First-principles data

According to r2SCAN+rVV10, MgHg2Te3 in Cc has a κ_L along a at 300 K (BTE, r2SCAN) of 0.42 W/mK, a lattice contribution to the thermal conductivity along b at 300 K (Boltzmann transport, r2SCAN meta-GGA) of 0.37 W/mK, a c-axis lattice thermal conductivity at 300 K from the Boltzmann transport equation with r2SCAN of 0.45 W/mK, a phonon MFP at 50% of cumulative κ_L at 300 K from the Boltzmann transport equation with r2SCAN of 20.5 nm, an average LTC at 300 K excluding isotope scattering, from r2SCAN Boltzmann transport calculations of 0.42 W/mK and a four-phonon contribution to the total scattering rate of heat-carrying phonons at 300 K (BTE, r2SCAN) of 37.1 %. According to DFT (r2SCAN), monoclinic FeAs4 in P21/c, #14 has a κ_L along a at 300 K (BTE, r2SCAN) of 12.40 W/mK, a lattice contribution to the thermal conductivity along b at 300 K (Boltzmann transport, r2SCAN meta-GGA) of 10.70 W/mK, a c-axis lattice thermal conductivity at 300 K from the Boltzmann transport equation with r2SCAN of 11.33 W/mK, a phonon MFP at 50% of cumulative κ_L at 300 K from the Boltzmann transport equation with r2SCAN of 94.4 nm, an average LTC at 300 K excluding isotope scattering, from r2SCAN Boltzmann transport calculations of 11.50 W/mK and a four-phonon contribution to the total scattering rate of heat-carrying phonons at 300 K (BTE, r2SCAN) of 2.5 %. At the r2SCAN+rVV10 level, tetragonal HgGaAlSe4 in I-4, #82 shows a κ_L along a at 300 K (BTE, r2SCAN) of 2.15 W/mK, a lattice contribution to the thermal conductivity along b at 300 K (Boltzmann transport, r2SCAN meta-GGA) of 2.15 W/mK, a c-axis lattice thermal conductivity at 300 K from the Boltzmann transport equation with r2SCAN of 2.10 W/mK, a phonon MFP at 50% of cumulative κ_L at 300 K from the Boltzmann transport equation with r2SCAN of 78.6 nm, an average LTC at 300 K excluding isotope scattering, from r2SCAN Boltzmann transport calculations of 2.16 W/mK and a four-phonon contribution to the total scattering rate of heat-carrying phonons at 300 K (BTE, r2SCAN) of 15.0 %. According to DFT (r2SCAN), HgGa4As4Se in R3m has a κ_L along a at 300 K (BTE, r2SCAN) of 5.64 W/mK, a lattice contribution to the thermal conductivity along b at 300 K (Boltzmann transport, r2SCAN meta-GGA) of 5.64 W/mK, a c-axis lattice thermal conductivity at 300 K from the Boltzmann transport equation with r2SCAN of 1.02 W/mK, a phonon MFP at 50% of cumulative κ_L at 300 K from the Boltzmann transport equation with r2SCAN of 20.3 nm, an average LTC at 300 K excluding isotope scattering, from r2SCAN Boltzmann transport calculations of 4.16 W/mK and a four-phonon contribution to the total scattering rate of heat-carrying phonons at 300 K (BTE, r2SCAN) of 19.8 %. At the DFT (r2SCAN) level, trigonal ordered Mg0.5Zn0.5O in P3m1, #156 shows a κ_L along a at 300 K (BTE, r2SCAN) of 51.44 W/mK, a lattice contribution to the thermal conductivity along b at 300 K (Boltzmann transport, r2SCAN meta-GGA) of 51.44 W/mK, a c-axis lattice thermal conductivity at 300 K from the Boltzmann transport equation with r2SCAN of 36.13 W/mK, a phonon MFP at 50% of cumulative κ_L at 300 K from the Boltzmann transport equation with r2SCAN of 85.6 nm, an average LTC at 300 K excluding isotope scattering, from r2SCAN Boltzmann transport calculations of 50.48 W/mK and a four-phonon contribution to the total scattering rate of heat-carrying phonons at 300 K (BTE, r2SCAN) of 6.7 %. At the DFT (r2SCAN) level, orthorhombic magnesium tin nitride shows a κ_L along a at 300 K (BTE, r2SCAN) of 44.32 W/mK, a lattice contribution to the thermal conductivity along b at 300 K (Boltzmann transport, r2SCAN meta-GGA) of 42.87 W/mK, a c-axis lattice thermal conductivity at 300 K from the Boltzmann transport equation with r2SCAN of 49.38 W/mK, a phonon MFP at 50% of cumulative κ_L at 300 K from the Boltzmann transport equation with r2SCAN of 394.7 nm, an average LTC at 300 K excluding isotope scattering, from r2SCAN Boltzmann transport calculations of 50.39 W/mK and a four-phonon contribution to the total scattering rate of heat-carrying phonons at 300 K (BTE, r2SCAN) of 2.0 %. At the DFT (r2SCAN) level, orthorhombic Ca3Ge2O7 in Cmc21, #36 shows a κ_L along a at 300 K (BTE, r2SCAN) of 4.50 W/mK, a lattice contribution to the thermal conductivity along b at 300 K (Boltzmann transport, r2SCAN meta-GGA) of 4.99 W/mK, a c-axis lattice thermal conductivity at 300 K from the Boltzmann transport equation with r2SCAN of 5.18 W/mK, a phonon MFP at 50% of cumulative κ_L at 300 K from the Boltzmann transport equation with r2SCAN of 32.7 nm, an average LTC at 300 K excluding isotope scattering, from r2SCAN Boltzmann transport calculations of 4.91 W/mK and a four-phonon contribution to the total scattering rate of heat-carrying phonons at 300 K (BTE, r2SCAN) of 8.1 %. According to DFT (r2SCAN), rhombohedral ordered Ba0.5Sr0.5O in R-3m, #166 has a κ_L along a at 300 K (BTE, r2SCAN) of 3.94 W/mK, a lattice contribution to the thermal conductivity along b at 300 K (Boltzmann transport, r2SCAN meta-GGA) of 3.94 W/mK, a c-axis lattice thermal conductivity at 300 K from the Boltzmann transport equation with r2SCAN of 4.00 W/mK, a phonon MFP at 50% of cumulative κ_L at 300 K from the Boltzmann transport equation with r2SCAN of 14.0 nm, an average LTC at 300 K excluding isotope scattering, from r2SCAN Boltzmann transport calculations of 3.97 W/mK and a four-phonon contribution to the total scattering rate of heat-carrying phonons at 300 K (BTE, r2SCAN) of 12.1 %. According to r2SCAN+rVV10, rhombohedral TlGe3SbTe5 in R3m, #160 has a κ_L along a at 300 K (BTE, r2SCAN) of 1.06 W/mK, a lattice contribution to the thermal conductivity along b at 300 K (Boltzmann transport, r2SCAN meta-GGA) of 1.06 W/mK, a c-axis lattice thermal conductivity at 300 K from the Boltzmann transport equation with r2SCAN of 0.53 W/mK, a phonon MFP at 50% of cumulative κ_L at 300 K from the Boltzmann transport equation with r2SCAN of 4.3 nm, an average LTC at 300 K excluding isotope scattering, from r2SCAN Boltzmann transport calculations of 0.88 W/mK and a four-phonon contribution to the total scattering rate of heat-carrying phonons at 300 K (BTE, r2SCAN) of 14.3 %. At the r2SCAN+rVV10 level, monoclinic antimony trisulfide in P21/c, #14 shows a κ_L along a at 300 K (BTE, r2SCAN) of 1.89 W/mK, a lattice contribution to the thermal conductivity along b at 300 K (Boltzmann transport, r2SCAN meta-GGA) of 0.75 W/mK, a c-axis lattice thermal conductivity at 300 K from the Boltzmann transport equation with r2SCAN of 2.98 W/mK, a phonon MFP at 50% of cumulative κ_L at 300 K from the Boltzmann transport equation with r2SCAN of 21.6 nm, an average LTC at 300 K excluding isotope scattering, from r2SCAN Boltzmann transport calculations of 1.93 W/mK and a four-phonon contribution to the total scattering rate of heat-carrying phonons at 300 K (BTE, r2SCAN) of 9.4 %. As measured, Sb2S3 (Pnma) has a thermal conductivity of 1.3 W/(m K) (300 K). At the DFT (r2SCAN) level, B2CS in I-42d shows a κ_L along a at 300 K (BTE, r2SCAN) of 131.54 W/mK, a lattice contribution to the thermal conductivity along b at 300 K (Boltzmann transport, r2SCAN meta-GGA) of 131.54 W/mK, a c-axis lattice thermal conductivity at 300 K from the Boltzmann transport equation with r2SCAN of 146.91 W/mK, a phonon MFP at 50% of cumulative κ_L at 300 K from the Boltzmann transport equation with r2SCAN of 161.0 nm, an average LTC at 300 K excluding isotope scattering, from r2SCAN Boltzmann transport calculations of 156.36 W/mK and a four-phonon contribution to the total scattering rate of heat-carrying phonons at 300 K (BTE, r2SCAN) of 1.2 %. According to r2SCAN+rVV10, monoclinic ZrSeS2 in P21/m, #11 has a κ_L along a at 300 K (BTE, r2SCAN) of 9.43 W/mK, a lattice contribution to the thermal conductivity along b at 300 K (Boltzmann transport, r2SCAN meta-GGA) of 22.77 W/mK, a c-axis lattice thermal conductivity at 300 K from the Boltzmann transport equation with r2SCAN of 1.73 W/mK, a phonon MFP at 50% of cumulative κ_L at 300 K from the Boltzmann transport equation with r2SCAN of 63.8 nm, an average LTC at 300 K excluding isotope scattering, from r2SCAN Boltzmann transport calculations of 11.56 W/mK and a four-phonon contribution to the total scattering rate of heat-carrying phonons at 300 K (BTE, r2SCAN) of 8.5 %.